Calculated properties

r2SCAN+rVV10 predicts that monoclinic WMo3S3Te5 (space group Pm, monoclinic) has a theoretical widest gap near the Fermi level of 0.781 eV and a theoretical gap between filled and empty levels of 0.781 eV.
HISS predicts that hexagonal K6InTe4Cl (space group P6_3mc, hexagonal) has a theoretical widest gap near the Fermi level of 3.212 eV and a theoretical gap between filled and empty levels of 3.212 eV.
TPSSh gives Te substituting for P (Te_P) in orthorhombic HfP2S6 (space group Fdd2, orthorhombic) (sublattice concentration 1/8) a theoretical widest gap near the Fermi level of 1.222 eV, a theoretical gap between filled and empty levels of 1.126 eV, a net spin moment of the cell of 1 μB and a largest spin moment on one atom of 0.179 μB.
HSE predicts that monoclinic Hg3Zn3Se4Te2 (space group Cm, monoclinic) has a theoretical widest gap near the Fermi level of 0.761 eV and a theoretical gap between filled and empty levels of 0.761 eV.
GGA-PBEsol gives a neutral vacancy on the Y sublattice (V_Y) in triclinic YMnGeO5 (space group P-1, triclinic) (32-site supercell) a theoretical widest gap near the Fermi level of 0.594 eV and a theoretical gap between filled and empty levels of 0.000 eV.
In the lab, Mg0.5Zn0.5O (alloy, P63mc) shows a band gap of 4.5 eV (film). r²SCAN predicts that orthorhombic ordered Mg0.5Zn0.5O (space group Pmma, orthorhombic) has a theoretical widest gap near the Fermi level of 3.216 eV and a theoretical gap between filled and empty levels of 3.216 eV.
TASK predicts that neutral antisite Ca on the Cd sublattice (Ca_Cd) in monoclinic Cs2CaCd2O4 (space group C2/m, monoclinic) (27-site supercell) has a theoretical widest gap near the Fermi level of 2.971 eV and a theoretical gap between filled and empty levels of 2.971 eV.
r2SCANh gives tetragonal FeGaAl (space group I4mm, tetragonal) a theoretical widest gap near the Fermi level of 0.834 eV and a theoretical gap between filled and empty levels of 0.834 eV.
HSE gives triclinic ZnAg5Nb2S8 (space group P1, triclinic) (near pair) (remark: doubtful: the cells may be in different spin or electronic states, so their differences needn't come from the stated change) a theoretical widest gap near the Fermi level of 1.192 eV, a theoretical gap between filled and empty levels of 0.881 eV, a largest spin moment on one atom of 0.557 μB and an interaction energy of the pair (negative for attraction) of -0.028 eV.
GGA-PBEsol gives S substituting for Br (S_Br) (next to 2 Ca and 1 Mn) in a sheet of Ca2MnBr6 (sublattice concentration 1/18) a theoretical widest gap near the Fermi level of 0.776 eV and a theoretical gap between filled and empty levels of 0.771 eV.
HSE gives Ga substituting for Ge (site 1 of 6) in Ge11Si (space group C2) (1 in 44) a theoretical widest gap near the Fermi level of 0.657 eV and a theoretical gap between filled and empty levels of 0.000 eV.
r2SCAN+rVV10 predicts that monoclinic AgNCO (space group P2_1/m, monoclinic) has a theoretical widest gap near the Fermi level of 3.311 eV and a theoretical gap between filled and empty levels of 3.311 eV.
HSE gives Ta substituting for Cr (Ta_Cr) in orthorhombic chromium(V) fluoride (space group Pbcm, orthorhombic) (sublattice concentration 1/4) (remark: doubtful) a theoretical widest gap near the Fermi level of 2.851 eV.
In the lab, undoped Lu2Si2O7 (C2/m) shows an optical gap of 7.15 eV (10 K, exciton peak in synchrotron VUV luminescence excitation). DSH predicts that Sn substituting for Lu (Sn_Lu) in β-lutetium disilicate (sublattice concentration 1/6) has a theoretical widest gap near the Fermi level of 3.458 eV, a theoretical gap between filled and empty levels of 2.786 eV, a net spin moment of the cell of 1 μB and a largest spin moment on one atom of 0.266 μB.
GGA-PBEsol predicts that a neutral S vacancy in HgAl2S4 (space group I-4) (35-atom cell) has a theoretical widest gap near the Fermi level of 1.905 eV and a theoretical gap between filled and empty levels of 1.905 eV.
HISS gives Se substituting for S (Se_S) (next to 2 Th) in triclinic Cs2ThH2S4 (space group P-1, triclinic) (sublattice concentration 1/16) (remark: doubtful: the cell isn't fully relaxed) a theoretical widest gap near the Fermi level of 3.741 eV and a theoretical gap between filled and empty levels of 3.741 eV.
r²SCAN predicts that Cu substituting for Mg (Cu_Mg) (5-fold site) in tetragonal magnesium boronitride (space group P4/mmm, tetragonal) (sublattice concentration 1/24) has a theoretical widest gap near the Fermi level of 0.823 eV and a theoretical gap between filled and empty levels of 0.000 eV.
HSE predicts that Pb substituting for Sn (Pb_Sn) in a sheet of ZrTi2Sn2Se10 (sublattice concentration 1/6) has a theoretical widest gap near the Fermi level of 0.714 eV and a theoretical gap between filled and empty levels of 0.714 eV.
HSE gives a neutral native Ga interstitial (Ga_i) in triclinic CsSnGaF6 (space group P1, triclinic) (27-site supercell) a theoretical widest gap near the Fermi level of 1.546 eV, a theoretical gap between filled and empty levels of 1.389 eV, a net spin moment of the cell of 1 μB and a largest spin moment on one atom of 0.105 μB.
DFT-LDA predicts that Sb substituting for Mg (Sb_Mg) in hexagonal MgMoN2 (space group P6_3/mmc, hexagonal) (sublattice concentration 1/8) has a theoretical widest gap near the Fermi level of 0.539 eV and a theoretical gap between filled and empty levels of 0.000 eV.
r²SCAN gives neutral antisite Br on the Cl sublattice (Br_Cl) in cubic ordered CsCl0.75Br0.25 (space group Pm-3m, cubic) (32-site supercell) a theoretical widest gap near the Fermi level of 5.172 eV and a theoretical gap between filled and empty levels of 5.172 eV.
In experiments on undoped LiNbO3 (trigonal, R3c), the band gap is 4.2 eV (single crystal). PBEsol+U predicts that Ga substituting for Nb (Ga_Nb) in ferroelectric LN (space group R3c, rhombohedral) (sublattice concentration 1/8) has a theoretical widest gap near the Fermi level of 2.862 eV and a theoretical gap between filled and empty levels of 0.323 eV.
As measured, Cd5SeTe4 (alloy, F-43m) has a band gap of 1.43 eV (photoluminescence). LAK predicts that Cd5SeTe4 (space group I-4m2) has a theoretical widest gap near the Fermi level of 1.249 eV and a theoretical gap between filled and empty levels of 1.249 eV.
BLYP predicts that cubic monocalcium silicate perovskite has a theoretical widest gap near the Fermi level of 4.068 eV and a theoretical gap between filled and empty levels of 4.068 eV.